Computed values

HSE06 run on Dy2MgO2Cl4 in P-4m2 (remark: 4f levels left out) finished: calculated min. direct gap = 5.91 eV
HSE06 run on AcCuSnSe3 in Cmcm finished: calculated min. direct gap = 1.57 eV
r2SCAN+U run on O1-nickel dioxide finished: calculated min. direct gap = 1.85 eV
r2SCAN+rVV10 run on hexagonal germanium monoselenide finished: calculated min. direct gap = 0.29 eV; vs experiment: GeSe (Pnma): smallest direct gap 1.15 eV (single crystal, room-temperature absorption)